With r2SCAN meta-GGA, we obtain for SnGeSi$_{4}$ [P3m1, no. 156] a volume per atom of 23 Å³ per atom.

With DFT-LDA, we obtain for Ca2N2S [C2/c] (+1.6% uniaxial strain along [010]) a volume per atom of 16 Å³ per atom.

With WC, we obtain for Ge$_{2}$Sn [I-4m2, no. 119] a volume per atom of 27 Å³ per atom.

Calculations on Y$_{2}$LaNC$_{2}$ [P-3m1, no. 164] (biaxially strained by -2% in the (0001) plane) with r2SCAN-L yield a volume per atom of 17 Å³ per atom.

Calculations on SnCd$_{2}$Se$_{2}$Te [C2/m, no. 12] with PET-OMat-S (machine-learned potential) yield a volume per atom of 27 Å³ per atom.

With DFT-LDA, we obtain for Al$_{3}$PAs$_{2}$ [I-4m2, no. 119] (biaxially strained by +0.8% in the (110) plane) a volume per atom of 22 Å³ per atom.

With r2SCAN meta-GGA, we obtain for Sr2CaIn3Bi6 [C2/m] a volume per atom of 31 Å³ per atom.

With WC, we obtain for Au$_{2}$Nb [P6/mmm, no. 191] a volume per atom of 17 Å³ per atom. In the lab, it shows a volume of 16.89 Å³/atom (diffraction).

With DFT (PBEsol), we obtain for AgLi$_{3}$Cl$_{4}$ [R3m, no. 160] a volume per atom of 21 Å³ per atom.

Calculations on Cu$_{2}$NiBa [R3m, no. 160] with PET-OMat-S (machine-learned potential) yield a volume per atom of 21 Å³ per atom.

With r2SCAN+D3(BJ)-ATM, we obtain for rhombohedral AlBiO$_{3}$ [R3c, no. 161] (biaxially strained by +2.4% in the (11-20) plane) a volume per atom of 11 Å³ per atom.

With PET-OMAD-S (machine-learned potential), we obtain for Zn$_{4}$Pd$_{2}$LaCa$_{3}$ [C2, no. 5] a volume per atom of 21 Å³ per atom.

Calculations on In$_{2}$MgSiO$_{6}$ [R-3, no. 148] with r2SCAN meta-GGA yield a volume per atom of 10 Å³ per atom.

Calculations on ordered Ge$_{2.5}$Si$_{0.5}$C [R3m, no. 160] with PET-OMat-S (machine-learned potential) yield a volume per atom of 17 Å³ per atom.

Calculations on Zr$_{3}$Y [P4/mmm, no. 123] with r2SCAN+SOC yield a volume per atom of 26 Å³ per atom.

Calculations on wurtzite InP (+0.75% [1-100] uniaxial strain) with r2SCAN meta-GGA yield a volume per atom of 26 Å³ per atom. Experiment gives unstrained InP (F-43m) a volume of 25.41 Å³/atom (diffraction).